DFT results

trigonal CaFeO6Te (space group P312), two-up, one-down spin sequence
functional: PBEsol+SOC
remark: doubtful
energy relative to the FM-initialized state: 4.311 meV per Fe atom

rhombohedral HfP2Sc (space group R-3m)
functional: RPA@r2SCAN
remark: doubtful: it includes the strain energy of another functional's geometry
E_f: -1.48 eV atom⁻¹

rhombohedral Hf5S3Zr (space group R3)
functional: r2SCAN
bulk elastic modulus: 137 GPa

tetragonal PPbPd5 (space group P4/mmm)
functional: MS2
mean density of states in a window of roughly ±0.2 eV centred on E_F: 0.391 states/eV per atom

orthorhombic BrCaCl (space group Cmmm)
functional: LDA
theoretical band-gap energy: 4.56 eV

tetragonal O6Pb2RuTa (space group P4/mmm), (110) plane strained biaxially by +1%
functional: PBEsol
total magnetic moment per atom: 0.10 Bohr magnetons per atom

Zr2FeSi2 (space group C2/m)
functional: LDA
mean density of states in a window of roughly ±0.2 eV centred on E_F: 0.565 states/eV per atom

trigonal Pt2S4Se2Sn (space group P3m1)
functional: MS-PBEl
photon energy at which the absorption coefficient reaches 10 μm⁻¹: 1.563 eV
spectral reflectance at 589 nm: 44.60 %
refractive index n (λ = 589 nm): 4.073
extinction coefficient at 589 nm: 1.916
refractive index n (λ = 193 nm): 2.527
extinction coefficient at 193 nm: 1.945

Co2Pt4AuCu (space group P4mm), +3% biaxial strain in the (110) plane, other dimensions held
functional: PBEsol
average nearest-neighbor distance: 2.644 Å
shortest Au–neighbor distance in the first coordination shell: 2.758 Å
maximum first-shell bond length around gold: 2.996 Å

monoclinic HfPt2Si6TiZr2 (space group Cm)
functional: PBEsol
mean density of states in a window of roughly ±0.4 eV centred on E_F: 0.528 states/eV per atom

cubic MnNi3S4 (space group P-43m)
functional: r2SCAN
mean density of states in a window of roughly ±0.2 eV centred on E_F: 0.505 states/eV per atom
G_VRH: 35.75 GPa
Young's modulus (Voigt–Reuss–Hill average): 92.62 GPa
C11: 147.2 GPa
C12: 39.57 GPa
C44: 27.04 GPa

trigonal HfSnTe4 (space group P-3m1), under an applied pressure of 4 GPa
functional: BEEF-vdW
average volume per atom: 29.4 Å³/atom

Ni2AgIr4 (space group Imm2)
functional: PET-OMat-S (machine-learned potential)
average volume per atom: 14.0 Å³/atom

orthorhombic Hg5STe4 (space group Imm2), (010) plane strained biaxially by +2%
functional: PET-OMAD-S (machine-learned potential)
average volume per atom: 33.2 Å³/atom

ZnPtF6 (space group P-31c)
functional: HSE06
average volume per atom: 12.7 Å³/atom
observed: ZnPtF6 (R-3): volume 12.37 Å³/atom (diffraction)

Rb3NbO4 (space group I-42m), +1.5% biaxial strain in the (100) plane
functional: evGW0@r2SCAN
theoretical band-gap energy: 5.27 eV